{"compound": "WTmO4Cl", "space_group": "P-1", "method": "r²SCAN", "mean Bader charge (Tm) [e]": 2.28, "mean Bader charge (W) [e]": 3.01, "mean Bader charge (O) [e]": -1.14, "mean Bader charge (Cl) [e]": -0.75}
{"compound": "SrPS4", "space_group": "P-1", "method": "r2SCAN+rVV10", "energy above hull [meV/atom]": 61, "cohesive energy [eV/atom]": 4.02, "density [g/cm³]": 2.76}
{"compound": "C14H11N3O2", "space_group": "P-1", "method": "r2SCAN+rVV10", "bulk modulus [GPa]": 10}
{"compound": "RhLa2Ge", "space_group": "Amm2", "method": "r²SCAN", "mean Bader basin volume (La) [Å³]": 24.0, "mean Bader basin volume (Rh) [Å³]": 26.9, "mean Bader basin volume (Ge) [Å³]": 26.8}
{"compound": "Au5Mn", "space_group": "P-62m", "method": "r²SCAN", "remark": "metallic, and in good metals electrons carry most of the heat", "bulk over shear modulus": 5.20, "longitudinal sound speed [km/s]": 3.26, "transverse sound speed [km/s]": 1.28, "mean sound speed [km/s]": 1.45, "Debye temperature [K]": 167, "minimum lattice thermal conductivity [W/(m K)]": 0.48}
{"compound": "TiBi2K3Te6", "space_group": "C2/m", "method": "r2SCAN+rVV10", "effective density of valence states at 300 K [per cm³]": 3.8e+19, "distance to the next valence band of its spin [eV]": 0.86, "distance to the valence top of the other spin [eV]": 0.84}
{"compound": "U2SrBa3O9", "space_group": "C2", "method": "r2SCAN+U", "remark": "One compound that might be among its lowest competing phases, Ba17U11O42 (from the Materials Project, space group P-1, with 70 atoms in its primitive cell), went uncalculated, so the energy above the hull may be too low", "energy above hull [meV/atom]": 0.0}
{"compound": "PuCa2Cs3Cl9", "space_group": "P-3m1", "method": "r2SCAN+U", "other spins edge below the valence band top [eV]": 4.93, "other spins edge above the conduction band bottom [eV]": 0.09}
{"compound": "ZrBaSe2S", "space_group": "P4/mmm", "method": "r2SCAN+rVV10", "electron density of states mass [m_e]": 0.49, "effective density of conduction states at 300 K [per cm³]": 8.7e+18, "distance to the next conduction band [eV]": 0.00, "hole mass [m_e]": 0.84, "hole density of states mass [m_e]": 2.0, "effective density of valence states at 300 K [per cm³]": 7.3e+19}
{"compound": "ordered Hf0.25Zr0.75Pd", "space_group": "Pm", "method": "r²SCAN", "permittivity at 633 nm (ε1)": -2.3, "permittivity at 633 nm (ε2)": 20}
{"compound": "FrP7", "space_group": "Pbcm", "method": "r2SCAN+rVV10", "mean Bader basin volume (Fr) [Å³]": 42.1, "mean Bader basin volume (P) [Å³]": 24.6}
{"compound": "In8CuLa2", "space_group": "P4/mmm", "method": "r²SCAN", "permittivity at 633 nm (ε1)": -18, "permittivity at 633 nm (ε2)": 24}
{"compound": "Rh6SrSe8", "space_group": "R-3", "method": "r²SCAN", "states at the Fermi level per eV per atom of its element (Sr 4d)": 0.094, "states at the Fermi level per eV per atom of its element (Rh 4d)": 0.65, "states at the Fermi level per eV per atom of its element (Se 4p)": 0.29}
{"compound": "cubic HfPbO3", "method": "r2SCAN shifted to the HSE06 gap + SOC", "refractive index at long wavelengths": 2.44, "electronic permittivity": 5.96, "refractive index at 589 nm": 2.57, "Abbe number": 14, "onset of direct absorption at 1 per μm [eV]": 3.10, "calculated onset above band gap [eV]": 0.00}
{"compound": "ZnPt2Mg4", "space_group": "R-3m", "method": "r²SCAN", "volume [Å³/atom]": 17.6}
{"compound": "GaY4Se2S", "space_group": "P2/m", "method": "r²SCAN", "states at the Fermi level per eV per atom of its element (Y 4d)": 0.58, "states at the Fermi level per eV per atom of its element (Ga 4s)": 0.003, "states at the Fermi level per eV per atom of its element (Ga 4p)": 0.42, "states at the Fermi level per eV per atom of its element (Se 4p)": 0.074, "states at the Fermi level per eV per atom of its element (S 3p)": 0.049}